DFT results

## In2GaAs2Sb in #119
hybrid DFT (HSE06) results
theoretical lowest direct bandgap: 0.243 eV

## YWN3 in #12
vdW-DF-cx results
theoretical lowest direct bandgap: 0.624 eV

## BaCaSn, (001) thin film, approximately 10 Å thick
HISS results
theoretical lowest direct bandgap: 0.684 eV

## Hf3S2Se2Te2 in C2, sheet, 2 layers
rev-vdW-DF2 results
theoretical lowest direct bandgap: 0.905 eV

## PbSn2SSe2 in #139, (110)-oriented surface, 8.9-Å-thick slab
hybrid DFT (HSE06) results
theoretical lowest direct bandgap: 0.717 eV

## LaZrTe3 in #12, (110)-oriented surface, 7.8-Å-thick slab
HSE12s results
theoretical lowest direct bandgap: 0.430 eV

## ScInSe2 in R3m, (11-20) surface, 9.6 Å film
HISS+SOC results
theoretical lowest direct bandgap: 1.514 eV

## NaAlSe2 in #122
DFT-PBEsol results
theoretical lowest direct bandgap: 2.530 eV

## AlPS4 in C2/m, sheet, 1 layer
HSE06+D3 results
theoretical lowest direct bandgap: 3.492 eV

## InAl2As2Sb in I-4m2, (100) surface, 8.5 Å film
HSE03 results
theoretical lowest direct bandgap: 1.648 eV

## ordered Cd0.25Zn0.75O in #121
HSEsol results
theoretical lowest direct bandgap: 1.781 eV
expt.: Cd0.25Zn0.75O (alloy, P63mc): band gap = 2.46 eV (film, near-band-edge luminescence)

## ZnAlSbTe in R3m, (11-20) surface, 6.5 Å film
DFT (LDA) results
theoretical lowest direct bandgap: 0.744 eV

## TlF3 in #62
vdW-DF-cx results
theoretical lowest direct bandgap: 1.317 eV

## SnBr2 in P63/m, (10-10) surface, 14.3 Å film
hybrid DFT (HSE06) results
theoretical lowest direct bandgap: 3.342 eV
expt.: bulk SnBr2 (Pnma): band gap = 3.4 eV (powder, 300 K, diffuse reflectance)

## Cs2PoI6 in #225, (111)-oriented surface, 6.8-Å-thick slab
hybrid DFT (HSE06) results
theoretical lowest direct bandgap: 2.875 eV

## RbNaHg2Br6 in #148
hybrid DFT (HSE06) results
theoretical lowest direct bandgap: 3.316 eV